GGA-PBEsol predicts that CaAg2PbSSe3 (space group P1) (at 0.5 GPa) has a cell parameter a of 5.892 Å, a lattice constant b of 6.160 Å, a c-axis lattice parameter of 6.248 Å, a mass density of 6.317 g/cm^3, a ⟨d_NN⟩ of 2.578 Å and a minimum first-shell distance around Se of 2.536 Å.

Experiment gives Mn3Si2Te6 (P-31c) at ambient pressure a = 7.029, c = 14.255 Å. GGA-PBEsol predicts that Mn3Si2Te6 (space group No. 163) (at 1.5 GPa) (remark: not the ground state) has a cell parameter a of 6.908 Å, a c-axis lattice parameter of 12.70 Å, a mass density of 6.240 g/cm^3, a ⟨d_NN⟩ of 2.548 Å, a minimum first-shell distance around Mn of 2.735 Å and a maximum distance from Mn to its first-shell neighbors of 2.825 Å.

GGA-PBEsol gives MnCuZn6 (space group No. 123) (+1% biaxial strain in the (001) plane) a cell parameter a of 3.919 Å, a c-axis lattice parameter of 6.901 Å, a mass density of 8.001 g/cm^3, a ⟨d_NN⟩ of 2.605 Å, a minimum first-shell distance around Zn of 2.599 Å and a maximum distance from Zn to its first-shell neighbors of 2.771 Å.

r²SCAN gives BaLaTi2O6 (space group No. 123) a cell parameter a of 3.974 Å, a c-axis lattice parameter of 7.907 Å, a mass density of 6.222 g/cm^3 and a ⟨d_NN⟩ of 2.134 Å.

HSE gives LiSeAsS (space group Cm) (-0.5% biaxial strain in the (100) plane) a cell parameter a of 5.425 Å, a lattice constant b of 5.279 Å, a c-axis lattice parameter of 5.649 Å, a mass density of 3.967 g/cm^3, a ⟨d_NN⟩ of 2.361 Å and a minimum first-shell distance around S of 2.176 Å.

r²SCAN gives LaPdCuZn (space group R3m) (-1.5% biaxial strain in the (0001) plane) a cell parameter a of 4.294 Å, a c-axis lattice parameter of 14.87 Å, a mass density of 7.853 g/cm^3, a ⟨d_NN⟩ of 2.655 Å, a minimum first-shell distance around Pd of 2.563 Å and a maximum distance from Pd to its first-shell neighbors of 3.116 Å.

r²SCAN predicts that β-Y2NCl3 (space group No. 12) (+2.4% uniaxial strain along [010]) has a cell parameter a of 15.60 Å, a lattice constant b of 3.917 Å, a c-axis lattice parameter of 10.46 Å, a mass density of 3.576 g/cm^3, a ⟨d_NN⟩ of 2.510 Å and a minimum first-shell distance around N of 2.233 Å.

GGA-PBEsol predicts that Co5PdAl6 (space group No. 65) (+1.5% uniaxial strain along [010]) has a cell parameter a of 4.059 Å, a lattice constant b of 12.31 Å, a c-axis lattice parameter of 5.682 Å, a mass density of 6.589 g/cm^3, a ⟨d_NN⟩ of 2.452 Å and a minimum first-shell distance around Al of 2.437 Å.

GGA-PBEsol predicts that TaNi7 (space group No. 225) has a cell parameter a of 7.098 Å, a mass density of 10.99 g/cm^3, a ⟨d_NN⟩ of 2.510 Å, a minimum first-shell distance around Ni of 2.510 Å and a maximum distance from Ni to its first-shell neighbors of 2.510 Å.

r²SCAN predicts that PtTl2F6 (space group No. 164) (-3% uniaxial strain along [1-100]) has a cell parameter a of 5.843 Å, a c-axis lattice parameter of 4.784 Å, a mass density of 8.249 g/cm^3, a ⟨d_NN⟩ of 2.154 Å, a minimum first-shell distance around Tl of 2.835 Å and a maximum distance from Tl to its first-shell neighbors of 3.053 Å.

In experiments on Pu5Si3 (I4/mcm), a = 11.403, c = 5.448 Å (tetragonal) and the density is 11.982 g/cm³ (X-ray). GGA-PBEsol predicts that Pu5Si3 (space group No. 140) has a cell parameter a of 11.33 Å, a mass density of 12.85 g/cm^3 and a ⟨d_NN⟩ of 2.852 Å.

GGA-PBEsol predicts that Fe2CoAlC (space group No. 123) (at 1.5 GPa) has a cell parameter a of 3.692 Å, a c-axis lattice parameter of 3.688 Å, a mass density of 6.924 g/cm^3, a ⟨d_NN⟩ of 1.998 Å, a minimum first-shell distance around Al of 2.609 Å and a maximum distance from Al to its first-shell neighbors of 2.611 Å.

HSE06+D3 gives CH4 (space group No. 217) (remark: doubtful: two programs disagree under rev-vdW-DF2) a cell parameter a of 4.542 Å.

r²SCAN gives Fe3Ir (space group P63/mmc) a cell parameter a of 5.065 Å, a c-axis lattice parameter of 3.974 Å, a mass density of 13.53 g/cm^3, a ⟨d_NN⟩ of 2.440 Å, a minimum first-shell distance around Ir of 2.507 Å and a maximum distance from Ir to its first-shell neighbors of 2.533 Å.

HSE predicts that Mg3ZnPb2S4Se2 (space group No. 1) has a cell parameter a of 6.454 Å, a lattice constant b of 7.456 Å, a c-axis lattice parameter of 7.577 Å, a mass density of 4.380 g/cm^3, a ⟨d_NN⟩ of 2.497 Å and a minimum first-shell distance around Mg of 2.418 Å.

GGA-PBEsol predicts that HfTi2Cr2N5 (space group No. 166) (remark: not the ground state) has a cell parameter a of 3.035 Å, a c-axis lattice parameter of 35.19 Å, a mass density of 7.956 g/cm^3 and a ⟨d_NN⟩ of 2.087 Å.

In experiments on PuAl2 (Fd-3m), the density is 8.089 g/cm³ (X-ray density). GGA-PBEsol gives PuAl2 (space group No. 65) a cell parameter a of 4.655 Å, a lattice constant b of 8.087 Å, a c-axis lattice parameter of 2.900 Å, a mass density of 9.065 g/cm^3 and a ⟨d_NN⟩ of 2.754 Å.

r2SCAN+rVV10 predicts that Ti2NbMoS8 (space group No. 25) (+1% uniaxial strain along [100]) has a cell parameter a of 3.332 Å, a lattice constant b of 12.13 Å, a c-axis lattice parameter of 5.703 Å, a mass density of 3.897 g/cm^3, a ⟨d_NN⟩ of 2.428 Å and a minimum first-shell distance around S of 2.417 Å.

r2SCAN+D3(BJ) gives V2Pt3S4Se6 (space group P3m1) (-0.75% biaxial strain in the (0001) plane) a cell parameter a of 3.556 Å, a c-axis lattice parameter of 27.39 Å, a mass density of 7.136 g/cm^3, a ⟨d_NN⟩ of 2.450 Å, a minimum first-shell distance around Pt of 2.398 Å and a maximum distance from Pt to its first-shell neighbors of 2.487 Å.

r²SCAN gives Ta3Cr5 (space group Cmmm) a cell parameter a of 6.051 Å, a lattice constant b of 8.599 Å, a c-axis lattice parameter of 4.250 Å, a mass density of 12.06 g/cm^3, a ⟨d_NN⟩ of 2.594 Å and a minimum first-shell distance around Cr of 2.579 Å.

Experiment gives C6H11F6N2P (P21/c) a = 8.757, b = 9.343, c = 13.701 Å (single crystal, 295 K, single-crystal X-ray diffraction, on the paper's own axes). r2SCAN+D3(BJ) predicts that C6H11F6N2P (space group No. 14) (at 2 GPa) has a cell parameter a of 8.256 Å, a c-axis lattice parameter of 13.00 Å, a mass density of 1.964 g/cm^3, a ⟨d_NN⟩ of 1.243 Å, a minimum first-shell distance around C of 1.071 Å and a maximum distance from C to its first-shell neighbors of 1.089 Å.

HSE predicts that GaAl3P2As2 (space group No. 38) (-0.8% biaxial strain in the (010) plane) has a cell parameter a of 3.914 Å, a lattice constant b of 7.924 Å, a c-axis lattice parameter of 11.06 Å, a mass density of 3.510 g/cm^3, a ⟨d_NN⟩ of 2.390 Å and a minimum first-shell distance around Ga of 2.379 Å.

r²SCAN predicts that SrAuAs (space group No. 187) has a cell parameter a of 4.480 Å, a c-axis lattice parameter of 12.87 Å, a mass density of 8.004 g/cm^3, a ⟨d_NN⟩ of 2.837 Å, a minimum first-shell distance around Sr of 3.333 Å and a maximum distance from Sr to its first-shell neighbors of 3.396 Å.

GGA-PBEsol predicts that Ir3Co (space group No. 44) (spins parallel) has a cell parameter a of 2.694 Å, a lattice constant b of 8.559 Å, a c-axis lattice parameter of 4.639 Å, a mass density of 19.73 g/cm^3 and a ⟨d_NN⟩ of 2.634 Å.

r²SCAN predicts that Ta4SnC2As (space group No. 187) (+1.6% biaxial strain in the (0001) plane) has a cell parameter a of 3.353 Å, a c-axis lattice parameter of 12.50 Å, a mass density of 12.85 g/cm^3, a ⟨d_NN⟩ of 2.366 Å, a minimum first-shell distance around As of 2.658 Å and a maximum distance from As to its first-shell neighbors of 2.658 Å.

GGA-PBEsol gives KNaPuCl6 (space group No. 8) (+2% biaxial strain in the (001) plane) a cell parameter a of 12.51 Å, a lattice constant b of 7.366 Å, a c-axis lattice parameter of 6.985 Å, a mass density of 3.243 g/cm^3, a ⟨d_NN⟩ of 2.648 Å and a minimum first-shell distance around K of 3.006 Å.

GGA-PBEsol predicts that Na2AuCoO4 (space group No. 6) (at 8 GPa) has a cell parameter a of 3.122 Å, a lattice constant b of 5.604 Å, a c-axis lattice parameter of 5.645 Å, a mass density of 6.406 g/cm^3, a ⟨d_NN⟩ of 1.945 Å and a minimum first-shell distance around Au of 1.969 Å.

r²SCAN predicts that YIn5AlN7 (space group R3m) (+2% biaxial strain in the (0001) plane) has a cell parameter a of 3.339 Å, a c-axis lattice parameter of 55.24 Å, a mass density of 7.361 g/cm^3, a ⟨d_NN⟩ of 2.319 Å, a minimum first-shell distance around N of 2.210 Å and a maximum distance from N to its first-shell neighbors of 2.375 Å.

GGA-PBEsol predicts that YCu2Al3 (space group No. 191) has a cell parameter a of 5.294 Å, a c-axis lattice parameter of 4.008 Å, a mass density of 5.069 g/cm^3 and a ⟨d_NN⟩ of 2.610 Å.

As measured, SiC (P63mc) has a = 3.08 Å (4H, may contain about 1 at% Al, X-ray diffraction) and a density of 3.21 g/cm³ (4H). HSE gives 4H-SiC a cell parameter a of 3.071 Å, a c-axis lattice parameter of 10.05 Å, a mass density of 3.244 g/cm^3 and a ⟨d_NN⟩ of 1.880 Å.

In experiments on C24H18N6 (P-1), a = 6.899, b = 8.655, c = 9.67 Å (single crystal, 298 K, single-crystal X-ray diffraction, on the paper's own axes). r2SCAN+D3(BJ) gives C24H18N6 (space group No. 2) (at 1.5 GPa) (remark: doubtful: two programs disagree under rVV10) a cell parameter a of 6.482 Å and a c-axis lattice parameter of 9.257 Å.

r²SCAN predicts that Fe4Si3Ge3 (space group No. 21) (-0.75% uniaxial strain along [001]) has a cell parameter a of 7.616 Å, a lattice constant b of 7.654 Å, a c-axis lattice parameter of 8.569 Å, a mass density of 6.988 g/cm^3, a ⟨d_NN⟩ of 2.252 Å and a minimum first-shell distance around Fe of 2.228 Å.